Simulation summary

compound & symmetry & system & method & remark & result & experimental value \\
\hline
CrF5 & C2/m & - & rev-vdW-DF2 & - & magnetic moment 0.17 μB per atom & - \\
CuNCO & P21/m & biaxially strained by +0.75% in the (001) plane & LDA & doubtful & electron effective mass 1.79 electron masses & - \\
C4H3BrN2 & P21/c & external pressure of 1 GPa & r2SCAN+D3(BJ) & - & electron effective mass 5.11 electron masses & - \\
Zr2CoNi3Ge3 & Amm2 & biaxially strained by +1% in the (001) plane & r2SCAN & - & calculated band gap 0.00 eV & - \\
Sr2TeI2 & R-3m & - & rVV10 & - & formation energy -1.94 eV per atom & - \\
Au6In2SnSb & P-6m2 & - & r2SCAN & - & formation energy 0.00 eV per atom & - \\
Sr2CdZnO2Se2 & P3m1 & in the unit cell of Sr2CdZnO2S2 & HSE06 & - & electron effective mass 0.23 electron masses & - \\
CrSbS4 & - & sheet & PBEsol & not the ground state & work function 6.06 eV & - \\
TiVNi2Si4 & P4/mmm & P4/mmm ordering, 67% unlike pairs & MS0 & doubtful: it includes the strain energy of another functional's geometry & energy relative to the P4/mmm order with 33% unlike pairs 12.93 meV/atom & - \\
MnNi2Co & I4/mmm & - & PBEsol & - & calculated band gap 0.00 eV & - \\
Se2Te & C2 & - & r2SCAN+D3(BJ) & - & volume 28.9 Å³ per atom & - \\
β-GaN & - & +1.6% uniaxial deformation along [110] & r2SCAN & - & volume 11.5 Å³ per atom & unstrained GaN (P63mc): volume = 11.52 Å³/atom (diffraction) \\
FeRuPt4Ni4 & P4mm & (110) in-plane biaxial strain of +1.5%, no out-of-plane cell relaxation & PBEsol & - & density of states within about 0.2 eV of the Fermi level 1.396 states/eV per atom; spin polarisation near the Fermi level -39.95 %; largest spin moment on one atom 2.855 μB; energy relative to the unstrained cell 9.355 meV/atom; mean in-plane stress, positive in tension 7.541 GPa & - \\
In3Ga2N5 & I-4m2 & - & r2SCAN & - & density 6.643 g/cm³; mean distance to the nearest neighbour 2.050 Å; lattice constant a 3.381 Å; lattice constant c 24.22 Å; mean distance from the N site to its 4 nearest neighbours 2.083 Å & - \\
CoNi2Ga3 & P4/mmm & - & LDA & doubtful: it includes the strain energy of another functional's geometry & formation energy -0.40 eV per atom & - \\
PtNi4Al5 & P4/m & - & PBEsol & - & formation energy -0.71 eV per atom & - \\
PbHg3S4 & P-43m & - & HSE06 & - & density 6.902 g/cm³; mean distance to the nearest neighbour 2.611 Å; lattice constant a 6.087 Å; mean distance from the Pb site to its 4 nearest neighbours 2.811 Å & - \\
PtSSe & P63mc & - & SCAN & - & calculated band gap 0.64 eV & - \\
CuTa2O6 & Cmmm & - & r2SCAN & - & volume 11.5 Å³ per atom & - \\
CuZnHgBS4 & I-4 & - & mBJ & - & calculated smallest direct gap 1.219 eV & - \\
LiAu2F6 & P321 & - & r2SCAN & - & density 6.660 g/cm³; mean distance to the nearest neighbour 1.992 Å; lattice constant a 5.477 Å; lattice constant c 4.941 Å; mean distance from the Au site to its 6 nearest neighbours 2.160 Å & - \\
InB3P4 & P-4m2 & - & HSE06 & - & calculated smallest direct gap 0.685 eV & - \\
SrCuSCl & P4/nmm & - & PBEsol & without LO-TO splitting & highest zone-center phonon 284 cm⁻¹ & - \\
Al5Sc3 & Cmmm & in the unit cell of Mg5Sc3 & r2SCAN & - & density of states within about 0.2 eV of the Fermi level 0.617 states/eV per atom & - \\